zinc-blende InP (space group F-43m) was studied in GGA-PBE, where its CBM effective mass equals 0.04 m₀. Experiment gives InP (F-43m) an electron mass of 0.08 m_e (cubic).
Within PW91, Zn3S2Se (space group P3m1) is found to have a computed energy band gap of 1.41 eV.
cadmium antimonide (space group Pbca, orthorhombic) (-0.75% (001) biaxial strain) was studied in LDA, where its average volume per atom equals 27.3 Å³/atom. As measured, unstrained CdSb (Pbca) has a volume of 28.46 Å³/atom (diffraction).
Within GGA-PBE, SnGe5 (space group C2/m, monoclinic) (-1% (001) biaxial strain) is found to have an average volume per atom of 25.5 Å³/atom.
CuMnSb (space group I-4m2, tetragonal) (+1% (100) biaxial strain) was studied in MACE-MPA-0 (machine-learned potential), where its average volume per atom equals 19.2 Å³/atom.
In2Ga2SSe3 (space group P3m1, trigonal) ((0001) biaxial strain, ε∥ = -1.5%, ε⊥ = 0) was studied in HSE06@PBE, where its computed energy band gap equals 1.38 eV.
GeSi3 (space group Cm, monoclinic) (-2% [001] uniaxial strain) was studied in GGA-PBE, where its CBM effective mass equals 0.26 m₀.
Within GGA-PBEsol, CsCl-type PdIn (P = 7.5 GPa) is found to have an average volume per atom of 16.3 Å³/atom.